## InAlO3 in R3c
SevenNet-l3i5 (machine-learned potential) results
shear modulus (VRH average): 91.92 GPa
Young's modulus (Voigt–Reuss–Hill average): 233.1 GPa
C$_{11}$: 346.6 GPa
C$_{12}$: 144.8 GPa
C$_{13}$: 82.44 GPa
C$_{33}$: 238.7 GPa

## PbGeSi$_4$N$_8$ in R3m
PET-OMAD-S (machine-learned potential) results
shear modulus (VRH average): 152.9 GPa
Young's modulus (Voigt–Reuss–Hill average): 378.6 GPa
C$_{11}$: 470.8 GPa
C$_{12}$: 168.4 GPa
C$_{13}$: 102.3 GPa
C$_{33}$: 486.2 GPa

## TiWO$_4$ in Cmmm
PET-OMAD-S (machine-learned potential) results
shear modulus (VRH average): 94.22 GPa
Young's modulus (Voigt–Reuss–Hill average): 250.3 GPa

## NbVCSi in P4/mmm
MACE-MPA-0 (machine-learned potential) results
shear modulus (VRH average): 82.96 GPa
Young's modulus (Voigt–Reuss–Hill average): 215.2 GPa
C$_{11}$: 379.5 GPa
C$_{12}$: 261.5 GPa
C$_{13}$: 35.99 GPa
C$_{33}$: 272.2 GPa

## Ir2GeSi2 in I4/mmm
MACE-MPA-0 (machine-learned potential) results
shear modulus (VRH average): 49.60 GPa
Young's modulus (Voigt–Reuss–Hill average): 135.3 GPa
C$_{11}$: 225.1 GPa
C$_{12}$: 139.1 GPa
C$_{13}$: 119.9 GPa
C$_{33}$: 287.6 GPa

## Fe$_3$Mg$_3$As$_4$ in P-43m
PET-OMat-S (machine-learned potential) results
remark: not the ground state
shear modulus (VRH average): 26.88 GPa
Young's modulus (Voigt–Reuss–Hill average): 70.17 GPa
C$_{11}$: 96.42 GPa
C$_{12}$: 42.57 GPa
C$_{13}$: 41.11 GPa
C$_{33}$: 98.38 GPa

## InSc$_3$Y$_3$N$_7$ in R3m
PET-OMat-S (machine-learned potential) results
shear modulus (VRH average): 110.1 GPa
Young's modulus (Voigt–Reuss–Hill average): 270.8 GPa
C$_{11}$: 328.7 GPa
C$_{12}$: 93.61 GPa
C$_{13}$: 80.34 GPa
C$_{33}$: 334.7 GPa

## Ag4PbP10 in R3m
PET-MAD-S 1.6 (machine-learned potential) results
shear modulus (VRH average): 24.99 GPa
Young's modulus (Voigt–Reuss–Hill average): 65.64 GPa
C$_{11}$: 90.92 GPa
C$_{12}$: 33.68 GPa
C$_{13}$: 39.39 GPa
C$_{33}$: 130.0 GPa

## AlAgOSe in R3m
SevenNet-0 (machine-learned potential) results
shear modulus (VRH average): 16.69 GPa
Young's modulus (Voigt–Reuss–Hill average): 45.39 GPa
C$_{11}$: 159.6 GPa
C$_{12}$: 99.07 GPa
C$_{13}$: 13.44 GPa
C$_{33}$: 47.01 GPa

## Al$_2$CoRh in P4/mmm
SevenNet-0 (machine-learned potential) results
shear modulus (VRH average): 52.47 GPa
Young's modulus (Voigt–Reuss–Hill average): 144.0 GPa
C$_{11}$: 236.1 GPa
C$_{12}$: 160.5 GPa
C$_{13}$: 167.7 GPa
C$_{33}$: 224.6 GPa

## BP in P63/mmc
rev-vdW-DF2 results
shear modulus (VRH average): 48.31 GPa
Young's modulus (Voigt–Reuss–Hill average): 118.6 GPa
C$_{11}$: 405.0 GPa
C$_{12}$: 113.2 GPa
C$_{13}$: -0.69 GPa
C$_{33}$: 29.86 GPa
expt.: BP (F-43m): shear modulus 157 GPa (polycrystal, derived from nanoindentation modulus and X-ray bulk modulus), Young's modulus 324 GPa

## Pt$_2$PbS$_2$Te in P-4m2
PET-OMAD-S (machine-learned potential) results
shear modulus (VRH average): 10.67 GPa
Young's modulus (Voigt–Reuss–Hill average): 29.93 GPa
C$_{11}$: 84.44 GPa
C$_{12}$: 19.38 GPa
C$_{13}$: 42.88 GPa
C$_{33}$: 93.18 GPa